DFT results

Compound, Space group, Case, observed, Functional, Remark, Result
ZrSSe, -, 2D slab, -, GGA-PBEsol, -, electron affinity (EA) 5.26 eV
KRbFBr, Pmmm, at 1 GPa, -, PET-OMAD-S (machine-learned potential), -, volume 25.3 Å³ per atom
NbS₂ (niobium(IV) sulfide), -, "2D slab, under an in-plane biaxial strain of +6%", -, revPBE, -, work function φ 6.11 eV
Ti₂N₂O, Cmc2₁, "[100], [001] shear strain component = +3.6%", -, LDA, -, strain energy 1.380 meV per atom; shear stress component 0.774 GPa
Ge3SnS2Te2, P4/mmm, at 2 GPa, -, r²SCAN, -, volume 24.2 Å³ per atom
14H-SiC, P3m1, at 7.5 GPa, "SiC (cubic, F-43m) at ambient pressure: smallest direct gap 6.0 eV (300 K)", GFN1-xTB (tight binding), -, calculated Eg (direct) 2.878 eV
TiInN₂, C2/m, -, -, GGA-PBEsol, doubtful: it includes the strain energy of another functional's geometry, formation energy from the elements -0.63 eV per atom
ordered Sc₀.₇₅In₀.₂₅N, C2/m, +0.75% isotropic strain within the (001) plane, -, PET-OMat-S (machine-learned potential), -, strain energy 1.466 meV per atom; mean in-plane normal stress in the tension-positive convention 2.622 GPa
GeBiInTe₄, -, "2D slab, uniaxial ε = +1.2% along the shortest lattice translation", -, MS2, -, strain energy 0.635 meV per atom; uniaxial membrane stress (negative in compression) 0.847 N/m
MoVS₄, P6̄m2, -, -, PBE+D3(BJ), -, volume 16.8 Å³ per atom
SnO (tin(II) oxide), F4̄3m, -, "SnO (P4/nmm): volume 18.13 Å³/atom (296 K, diffraction)", LDA, -, volume 19.1 Å³ per atom
Sr₃Cr₂MnO₉, P6₃/mmc, -, -, PBE+U, -, a 5.510 Å; unit-cell edge length c 13.66 Å
Ge₅Si₉, Imm2, "[100], [001] shear strain component = +1.12%", -, Tersoff (force field), -, strain energy 0.564 meV per atom; shear stress component 0.772 GPa
CoPt₂Ni₉, P4/mmm, -, -, PET-OMat-S (machine-learned potential), -, Hill-averaged shear modulus GH 90.13 GPa; isotropic Young's modulus in the Voigt–Reuss–Hill (VRH) scheme 235.6 GPa; C11 279.5 GPa; C12 163.9 GPa; C13 166.0 GPa; C33 280.5 GPa
MoS2, -, sheet, -, GGA-PBE, without LO-TO splitting, highest phonon wavenumber at q = 0 (without LO–TO splitting) 459 1/cm
zinc-blende ZnS, F-43m, +1.6% biaxial strain in the (001) plane, unstrained ZnS (F-43m): electron mass 0.2 m_e (infrared cyclotron resonance in pulsed fields), LDA, -, electron effective mass 0.17 m_e